1. Y6Mg2C (No. 12): v2-sregTM average DOS within approximately ±0.2 eV of the Fermi level 0.842 states/eV per atom
2. GaSc6YN8 (No. 25), V(Sc) (q = 0) center (site 2 of 6), 32 atoms per supercell, pure elements as reference: SevenNet-l3i5+D3(BJ) (machine-learned potential) defect formation enthalpy ΔHf 8.68 eV
3. EuPt2 (Fd-3m): r²SCAN E_f -1.09 eV/atom
4. Sc3RhAl3Sn2, (10-10) film, about 12 Å thick (on the ordered crystal's own axes), with Er for the outermost Sc: GGA-PBEsol net spin moment 0.28 μB per atom
5. Pd6Sb2P (No. 189): r²SCAN a 6.907 Å, c 3.609 Å, mass per unit volume 10.17 g cm⁻³, mean nearest-neighbour distance 2.563 Å, minimum nearest-neighbour distance 2.466 Å
6. Sn2Rh (No. 140), Cd(Sn) center, 1-in-16 replacement: optB88-vdW average DOS within approximately ±0.4 eV of the Fermi level 0.422 states/eV per atom
7. Sn2In4Au3(100) surface (No. 119), film 4.6 angstroms in thickness: PET-OMat-S (machine-learned potential) surface energy 0.43 J m-2
8. RhTi7(100) surface (No. 71), film 6.1 angstroms in thickness: GGA-PBEsol average DOS within approximately ±0.2 eV of the Fermi level 1.808 states/eV per atom
9. Cu3Au-type Ni3Pt, Pd(Ni) center, 1-in-24 replacement: GGA-PBEsol average DOS within approximately ±0.4 eV of the Fermi level 1.516 states/eV per atom, spin polarisation of the electronic states near the Fermi level -48.54 %, net spin magnetization integrated over the cell 18.03 μB, maximum local spin moment 0.718 μB
10. Ru6NiAl7 (R-3), Hg substituting for Al (next to 2 Ni and 6 Ru), 1 in 14: HSE (remark: doubtful: it includes the strain energy of another functional's geometry) energy of substitution 3.57 eV
11. β-tellurium trioxide, In(Te) center, 1-in-8 replacement: SCAN (remark: doubtful: it includes the strain energy of another functional's geometry) energy of substitution 4.08 eV
12. post-perovskite magnesium metagermanate (No. 63), vanadium replacing Ge, 1-in-6 replacement: r²SCAN+rVV10 net spin magnetization integrated over the cell 1 μB, maximum local spin moment 0.857 μB
13. Pd8Si2S (C2/m), (110) surface, 11.5 Å film: TM work function 4.57 eV
14. Sn2Ti6O (No. 225): GGA-PBEsol average DOS within approximately ±0.4 eV of the Fermi level 1.110 states/eV per atom
15. Pd5Ir4 (No. 139): r²SCAN average DOS within approximately ±0.4 eV of the Fermi level 1.341 states/eV per atom
16. Al2Ga2PAs3 (No. 8), V(As) (q = 0) center (site 4 of 4), 32-site supercell: DFT-LDA (remark: doubtful) net spin magnetization integrated over the cell 0.000 μB, maximum local spin moment 0.000 μB
17. NiFe, (110) film, about 9 Å thick ({100} on the underlying cubic axes): WC calculated E_gap 0.00 eV
18. In4SiGeS10 (No. 1): AK13 (remark: doubtful) hole eff. mass (directional harmonic avg.) 1.619 m_0
19. potassium tantalate (No. 148), Li(i) (q = 0) center, 40 atoms per supercell, pure elements as reference: r²SCAN defect formation enthalpy ΔHf 0.71 eV
20. NbTiBa2O6 (No. 225), Ba(i) (q = 0) center, 30-site supercell: GGA-PBEsol average DOS within approximately ±0.4 eV of the Fermi level 0.235 states/eV per atom
21. Mn2GeS4 (No. 141), N(S) center, 1-in-16 replacement: optPBE-vdW average DOS within approximately ±0.4 eV of the Fermi level 0.631 states/eV per atom, spin polarisation of the electronic states near the Fermi level -43.68 %, net spin magnetization integrated over the cell 14.7 μB, maximum local spin moment 2.094 μB
22. D019 Co3Mo (No. 194): GGA-PBEsol atomic volume 11.1 Å³/atom; vs measured: volume = 11.69 Å³/atom (diffraction)
23. PbNb8 (No. 139): GGA-PBEsol atomic volume 18.2 Å³/atom
24. TaWMo4Al2 (R-3m), (11-20) surface, 11.1 Å film: PET-MAD-S 1.6 (machine-learned potential) surface energy 2.52 J m-2